formula & symmetry & case & method & remark & cell volume per atom [Å³ per atom] & measured \\
\hline
orthorhombic As$_2$In$_4$NP & Amm2 & - & DFT-HSE06 & - & 24.1 & - \\
cubic diamond (carbon) & - & +2.4% uniaxial strain along [111] & PET-OMat-S (machine-learned potential) & - & 5.8 & unstrained C (Fd-3m): volume = 5.67 Å³/atom (303 K, diffraction) \\
coesite (silica) & - & - & PET-OMAD-S (machine-learned potential) & - & 11.6 & volume = 11.39 Å³/atom (diffraction) \\
tetragonal FeNiY$_2$ & P4/mmm & - & DFT-PBEsol & - & 18.5 & - \\
rhombohedral Al$_3$In$_2$P$_2$Sb$_3$ & R3m & at 0.5 GPa & DFT-HSE06 & - & 27.5 & - \\
cubic AgPd$_2$Sb & Fm$\bar{3}$m & - & DFT-PBEsol & - & 16.7 & - \\
tetragonal zirconium monosulfide (ZrS) & P4/nmm & - & DFT-PBEsol & - & 17.3 & volume = 19.88 Å³/atom (diffraction) \\
trigonal Mn$_2$Sb$_2$Yb & P$\bar{3}$m1 & - & MACE-MPA-0 (machine-learned potential) & not the ground state & 25.3 & volume = 26.35 Å³/atom (diffraction) \\
rhombohedral BiHf$_2$NaO$_6$ & R3 & +2% uniaxial strain along [11-20] & MACE-MPA-0 (machine-learned potential) & - & 13.9 & - \\
LaHS2 & P21/m & -3% uniaxial strain along [100] & DFT-r2SCAN & - & 22.2 & - \\
tetragonal GaIn$_2$P$_3$ & I$\bar{4}$m2 & at 1 GPa & DFT-PBEsol & - & 23.2 & - \\
orthorhombic InMoO$_4$ & Cmmm & - & DFT-PBEsol & - & 12.0 & - \\